DFT results

HSE06 predicts that cubic perovskite SrSiO3 (-2.4% uniaxial strain along [110]) has a calculated electronic band gap of 4.79 eV. PBEsol+D3(BJ) predicts that AlSiS3 (C2/m) has a calculated electronic band gap of 1.16 eV. evGW0@PBEsol predicts that AlB2N3 (Cmc21) (at 4 GPa) has a calculated electronic band gap of 6.10 eV. optB86b-vdW gives Ti3Ru (Immm) (on the lattice of Zr3Ru) a calculated electronic band gap of 0.00 eV. r2SCAN predicts that HfGa2 (Cmcm) has a calculated electronic band gap of 0.00 eV. HSE06 predicts that Pb2Ge3 (Imma) has a calculated electronic band gap of 0.00 eV. PBEsol+DMFT predicts that ZrTiPd2Cu2In2 (P-4m2) has a calculated electronic band gap of 0.00 eV. HSE06+D3(BJ) gives CuBrCl (P21/m) (on the lattice of AgBrCl) (remark: doubtful) a calculated electronic band gap of 1.67 eV. HSE06 predicts that KBrF2 (R-3m) has a calculated electronic band gap of 4.36 eV. rev-vdW-DF2+U gives Mg2Cd3S4Se (R3m) a calculated electronic band gap of 1.07 eV. HSE06 predicts that Ga2Al3P3As2 (Imm2) (at 3 GPa) has a calculated electronic band gap of 2.07 eV. r2SCAN+D3(BJ)-ATM gives Cu2HgSnTe4 (I-42m) a calculated electronic band gap of 0.00 eV. HSE06 gives Ga5P3As2 (Cm) (at 2 GPa) a calculated electronic band gap of 2.06 eV. Experiment gives GaAs0.4P0.6 (alloy, F-43m) at ambient pressure a band gap of 2.1 eV (300 K). r2SCAN gives K3Ga3S3Te2Se (P31m) (on the lattice of Tl3Ga3S3Te2Se) (remark: doubtful: a control may not isolate what it is meant to, or may not be quite as described) a calculated electronic band gap of 0.75 eV. r2SCAN+D3(BJ) gives Cs3Au3P2 (R-3m) a calculated electronic band gap of 1.39 eV. HSE06 predicts that LaAlO3 (Imma) has a calculated electronic band gap of 5.25 eV. Measurements on LaAlO3 (perovskite) find a band gap of 5.6 eV (d-state bandgap). r2SCANh gives delafossite CuGaO2 (R-3m) (at 5 GPa) a calculated electronic band gap of 2.27 eV. Measurements on CuGaO2 (R-3m) at ambient pressure find a band gap of 2.55 eV (powder, optical absorption). DD-RSH-CAM gives MgScGaS4 (Imma) a calculated electronic band gap of 1.79 eV. HSE06 gives WIn2PO8 (Cmmm) a calculated electronic band gap of 0.00 eV. rSCAN gives HfTiNbAu (P4mm) a calculated electronic band gap of 0.00 eV. r2SCAN+rVV10 gives Sr2RuGa (R3m) (-0.75% biaxial strain in the (0001) plane) a calculated electronic band gap of 0.00 eV. mTASK predicts that Ba2Lu2AgAuSe2Te4 (Amm2) has a calculated electronic band gap of 1.76 eV. r2SCAN gives NbPt2Ag (P4/mmm) a calculated electronic band gap of 0.00 eV. HSE12s gives A15 Ta3Sn a calculated electronic band gap of 0.00 eV. In the lab, Ta3Sn (Pm-3n) shows a band gap of 0 eV (A15, a metal, no gap). HSE06 predicts that La2Al3Ga (Pmm2) (on the lattice of La2Al3Si) has a calculated electronic band gap of 0.00 eV. PBEsol predicts that In4GaP4As (I-4m2) (at 1 GPa) has a calculated electronic band gap of 0.50 eV. LDA (VWN) predicts that HfTaPd10 (C2/m) has a calculated electronic band gap of 0.00 eV. PBEsol predicts that Y3AlN (Pm-3m) (+0.8% biaxial strain in the (111) plane) has a calculated electronic band gap of 0.00 eV. PBEsol predicts that CaAg2Ge2 (I4/mmm) (+2% uniaxial strain along [110]) has a calculated electronic band gap of 0.00 eV. N12 predicts that MgLaCu2P2 (P-3m1) (remark: doubtful: it relaxed to a cell whose proportions differ from the given one's by over 8%) has a calculated electronic band gap of 0.00 eV. rVV10 gives Zr2MoSe3Te3 (P3m1) a calculated electronic band gap of 0.00 eV. HSE03 gives MgCu2In2S5 (Cm) (+3% biaxial strain in the (010) plane) a calculated electronic band gap of 0.89 eV.